Q: What does DFT-PBEsol give for F substituting for N (next to 6 Nb) in TaNbN2 (space group P-6m2) (6.25% F)?
A: The lattice constant a is 2.932 Å, the lattice constant c is 11.55 Å, the mean distance from the doped site to its 6 nearest neighbours is 2.291 Å and the change in volume per atom is 0.979 %.

Q: What does DFT-PBE give for YScInN3 (space group P3m1)?
A: The lattice constant a is 3.357 Å, the lattice constant c is 8.047 Å, the density is 6.145 g/cm³, the mean distance to the nearest neighbour is 2.331 Å and the shortest distance between two atoms is 2.273 Å.

Q: What does DFT-PBEsol give for a (100)-oriented film of ZrTiSi2 (approximately 7 Å thick, indexed in the unit cell of the ordered structure)?
A: The lattice constant a is 5.140 Å, the lattice constant b is 6.697 Å, the mean distance to the nearest neighbour is 2.491 Å and the height between the outermost atoms is 5.713 Å.

Q: What does DFT-r2SCAN give for Ga3Al2P3As2 (space group Cm)?
A: The lattice constant a is 12.99 Å, the lattice constant b is 3.922 Å, the lattice constant c is 9.600 Å and the β of the conventional cell is 119.5 °.

Q: What does DFT-PBE give for ScAlCl6 (space group R-3)?
A: The lattice constant a is 6.221 Å, the lattice constant c is 16.65 Å, the density is 2.542 g/cm³, the mean distance to the nearest neighbour is 2.371 Å and the mean distance from Cl to its 2 nearest neighbours is 2.433 Å.

Q: What does DFT-r2SCAN give for alpha2-Ti3Ga?
A: The lattice constant a is 5.685 Å, the lattice constant c is 4.617 Å, the density is 5.483 g/cm³, the mean distance to the nearest neighbour is 2.778 Å and the shortest distance between two atoms is 2.768 Å.
Measurements on Ti3Ga (P63/mmc) find a = 5.742, c = 4.635 Å (diffraction).

Task: estimate the PBE+D3(BJ) result for Hf3Se5Te (space group Cm).
Answer: lattice constant a 14.01 Å, lattice constant b 3.740 Å, lattice constant c 8.976 Å, density 7.778 g/cm³, mean distance to the nearest neighbour 2.680 Å and β of the conventional cell 106.1 °

Task: estimate the DFT-r2SCAN result for Sb substituting for Se (site 3 of 3) in Cd4Se3Te (space group P3m1) (8.33% Sb).
Answer: lattice constant a 4.416 Å, lattice constant c 14.59 Å, mean distance from the doped site to its 4 nearest neighbours 2.767 Å and change in volume per atom 1.127 %

Task: estimate the DFT-PBEsol result for a Te atom occupying a Cl lattice site in TiOHCl (space group Pmm2) (25% Te-doped).
Answer: lattice constant a 3.077 Å, lattice constant b 2.997 Å, lattice constant c 5.526 Å, mean distance from the doped site to its 4 nearest neighbours 2.486 Å and change in volume per atom 5.960 %

Q: What does DFT-PBEsol give for a S atom occupying a Sb lattice site in magnesium silver antimonide (space group I-4m2) (doped at 1 in 8, biaxially strained by +1.2% in the (001) plane)?
A: The lattice constant a is 4.631 Å, the lattice constant c is 6.301 Å, the mean distance from the doped site to its 4 nearest neighbours is 2.763 Å and the change in volume per atom is -1.067 %.

Q: What does DFT-PBE give for a Br atom occupying a Te lattice site (site 3 of 3) in Rb2TeS (space group P3) (1/9 substitution)?
A: The lattice constant a is 9.503 Å, the lattice constant c is 6.503 Å, the mean distance from the doped site to its nearest neighbour is 3.396 Å and the change in volume per atom is -1.118 %.

Task: estimate the DFT-PBEsol result for a Zn atom occupying a Ga lattice site (next to 4 Sb) in Ga2AlAsSb2 (space group P21) (1/8 substitution).
Answer: lattice constant a 4.150 Å, lattice constant b 6.955 Å, lattice constant c 11.23 Å, mean distance from the doped site to its 4 nearest neighbours 2.580 Å and change in volume per atom -0.901 %

Task: estimate the DFT-r2SCAN result for InAlAsSb (space group P3m1).
Answer: lattice constant a 4.329 Å and lattice constant c 21.36 Å

Task: estimate the DFT-PBEsol result for a Cu atom occupying an Au lattice site (next to 6 In and 3 La) in LaAuIn (space group P-62m) (1/9 substitution).
Answer: lattice constant a 7.711 Å, lattice constant c 4.246 Å, mean distance from the doped site to its 9 nearest neighbours 2.917 Å and change in volume per atom -0.751 %

Q: What does DFT-PBE give for Al3As2Sb (space group Cm)?
A: The lattice constant a is 7.220 Å, the lattice constant b is 12.51 Å and the lattice constant c is 4.169 Å.

Q: What does DFT-PBEsol give for Fe2B (space group I4/mcm)?
A: The lattice constant a is 4.985 Å and the lattice constant c is 4.157 Å.
When Fe2B (I4/mcm) is measured, a = 5.1 Å (tetragonal).